Calculated properties

Compound  Space group  Case  Method  Remark  Result  experiment
trigonal CoAuAl3  P3m1, trigonal  +2% uniaxial strain parallel to [0001]  LDA  -  volume 14.9 Å³/atom  -
Mn3SnC  R-3m  -  HSEsol  -  largest on-site spin moment 3.058 Bohr magnetons  Mn3SnC (cubic antiperovskite, Pm-3m): ordered moment 2.4 μB (powder, for Mn, neutron diffraction)
3C-SiC  F-43m  -  PET-MAD-S 1.6 (machine-learned potential)  -  energy per atom referenced to the R3m structure -2.43 meV/atom  -
rhombohedral Mg4Zn3O7  R-3m, rhombohedral  -  r²SCAN  -  a 2.993 Å; lattice constant c 51.33 Å; density 5.072 g/cm³; nearest-neighbor distance averaged over all atoms 2.112 Å  -
hexagonal MnPtGa  P6_3/mmc, hexagonal  ε_biax = -2.4% in the (0001) plane, all other strains zero  TPSS  -  net magnetization 1.07 Bohr magnetons per atom  unstrained MnPtGa (P63/mmc): saturation moment per atom 1.1 μB (single crystal, 2 K, SQUID-VSM magnetometry)
MnFeC2O6  R-3  +3% biaxial strain in the (0001) plane, other dimensions held  GGA-PBE  -  largest on-site spin moment 4.275 Bohr magnetons; direction-averaged in-plane stress σ_ip (positive for tension) 7.188 GPa  -
monoclinic ordered Sn0.5Ge0.5STe  Pm, monoclinic  at a pressure of 4.5 GPa  PBE+D3  -  computed band gap E_g 0.00 eV  -
tetragonal WNi  P4/mmm, tetragonal  (001) biaxial strain, ε = +1.6%  GGA-PBEsol  doubtful  energy relative to the unstrained structure 8.184 meV/atom  -
anti-Ruddlesden-Popper Ca4Sb2O  I4/mmm, tetragonal  -  GGA-PBE  doubtful  average electronic part of the relative permittivity 9.553; directionally averaged long-wavelength refractive index 3.091  -
orthorhombic Ta2NbSi6  C222, orthorhombic  -  optB88-vdW  -  DOS near E_F (about ±0.2 eV) 0.343 states/eV per atom  -
tetragonal ZnIn2S4  I-4, tetragonal  -  r²SCAN  -  density 4.155 g/cm³; nearest-neighbor distance averaged over all atoms 2.385 Å; a 5.497 Å; lattice constant c 11.20 Å; average distance from the In site to its 4 nearest neighbors 2.478 Å  ZnIn2S4 (layered hexagonal): density 4.38 g/cm³
tetragonal B2Te5  I4/m, tetragonal  -  GGA-PBEsol  -  computed band gap E_g 0.60 eV  -